First-principles data

formula, space group, case, functional, remark, result, experimental value
high quartz (SiO2), -, +2% biaxial strain in the (11-20) plane, DFT (r2SCAN), -, average electron effective mass 0.52 m0, "SiO2 (amorphous): electron mass 0.5 m_e (film, tunnelling effective mass, thermally grown thin oxide, Fowler-Nordheim tunnelling)"
WTiMo2Se8, Pm, -, PBE+D3(BJ), -, average Se-site bond length (3 nearest neighbors) 2.553 angstrom, -
Hg, C2/m, -, MACE-MPA-0 (machine-learned potential), -, V/N 30.1 A^3/atom, Hg (P21/c): volume 45.13 Å³/atom (diffraction)
ordered Cd0.5Zn0.5O, #156, -, DFT (LDA), -, heat of formation -1.46 eV/atom, -
Heusler MnPd2Sb, Fm-3m, +1.6% uniaxial strain along [001], LDA (VWN), -, average DOS within approximately ±0.2 eV of the Fermi level 0.452 states/eV per atom; average band velocity magnitude at EF 5.187 10⁵ m/s; spin polarization near the Fermi level -16.57 %; maximum local spin moment 3.884 Bohr magnetons, "unstrained MnPd2Sb (Fm-3m): ordered moment 4.4 μB (for Mn, magnetic and neutron diffraction study)"
intermetallic MnZn, #221, -, optB86b-vdW, -, magnetic moment 1.40 μB per atom, -
CdSnPSb, #160, -, PET-MAD-S 1.6 (machine-learned potential), doubtful: it includes the strain energy of another functional's geometry, heat of formation -0.11 eV/atom, -
Co3NiSi8, C2/m, -1% uniaxial strain along [100], DFT (PBE), -, computed Eg 0.00 eV, -
intermetallic Ti2AgIn, #99, +1% uniaxial strain along [100], DFT (LDA), without LO-TO splitting, highest-frequency Γ mode without LO–TO splitting 271 cm-1, -
lanthanum aluminum ruthenium oxide La2AlRuO6, #123, at 6 GPa, DFT (LDA), -, average DOS within approximately ±0.2 eV of the Fermi level 0.336 states/eV per atom, -
intermetallic BaCd4La, #216, -0.75% uniaxial strain along [001], DFT (PBEsol), -, "average DOS within approximately ±0.2 eV of the Fermi level 0.683 states/eV per atom; ΔE vs. the undeformed cell 0.377 meV per atom; uniaxial stress (+ tensile, − compressive) -0.472 GPa", -
MgSnSi2O7, #5, -, MACE-MPA-0 (machine-learned potential), -, Hill shear modulus 68.86 GPa; Hill-averaged Young's modulus 179.1 GPa, -
HfSi2N4, #160, -, PET-MAD-S 1.6 (machine-learned potential), -, V/N 10.0 A^3/atom, -
T′-Pr2CuO4, -, +1% biaxial strain in the (001) plane, DFT (PBE), -, length of lattice vector a 4.010 angstrom; cell parameter along the c axis 11.86 angstrom; density 7.128 g/cm3; average nearest-neighbor distance 2.204 angstrom; shortest Cu–neighbor distance in the first coordination shell 2.005 angstrom; maximum first-shell bond length around copper 2.005 angstrom, "unstrained Pr2CuO4 (I4/mmm): a = 3.96, c = 12.236 Å (298 K, X-ray powder diffraction)"
B1 MnO, -, -, DFT (r2SCAN), not the ground state, average DOS within approximately ±0.2 eV of the Fermi level 0.071 states/eV per atom; spin polarization near the Fermi level 43.80 %; maximum local spin moment 4.447 Bohr magnetons, "ordered moment 4.892 μB (rocksalt with rhombohedral distortion below the Neel temperature, for Mn)"
lanthanum yttrium gallium oxide LaYGa2O6, #123, at 2 GPa, DFT (r2SCAN), -, computed Eg 3.58 eV, -
tetragonal HfO2, -, "-3% biaxial strain in the (001) plane, other dimensions held", HSE06@PBE, -, computed Eg 6.34 eV, unstrained HfO2 (phase not stated): band gap 5.8 eV (approximate)
intermetallic Ta5Ni, #65, at 7.5 GPa, DFT (PBEsol), -, V/N 16.0 A^3/atom, -
tetragonal Sr3Ru2O7, -, -1.5% uniaxial strain along [110], DFT (PBEsol), -, strain averaged over the two transverse directions 0.370 %, -
awaruite (FeNi3), -, -, DFT (r2SCAN), -, average DOS within approximately ±0.2 eV of the Fermi level 0.594 states/eV per atom; average band velocity magnitude at EF 3.891 10⁵ m/s; spin polarization near the Fermi level -58.01 %; maximum local spin moment 3.163 Bohr magnetons, "ordered moment 2.97 μB (Cu3Au type, for Fe, ordered, neutron diffraction)"
InSe, P63/mmc, -, revTPSS, doubtful: it includes the strain energy of another functional's geometry, heat of formation -0.41 eV/atom, "InSe (phase not stated): formation enthalpy -28.2 kcal/mol (298 K, combustion calorimetry)"
ordered Ge0.1Si0.9, #160, -1.6% uniaxial strain along [0001], Tersoff (force field), -, V/N 20.1 A^3/atom, -
tin zinc oxide SnZnO2, #99, -, GLLB-SC, doubtful, hole conductivity effective mass (directional harmonic mean) 0.913 m0, -
NaCl-type SnSb, -, -, SevenNet-l3i5 (machine-learned potential), -, V/N 29.7 A^3/atom, volume 28.79 Å³/atom (diffraction)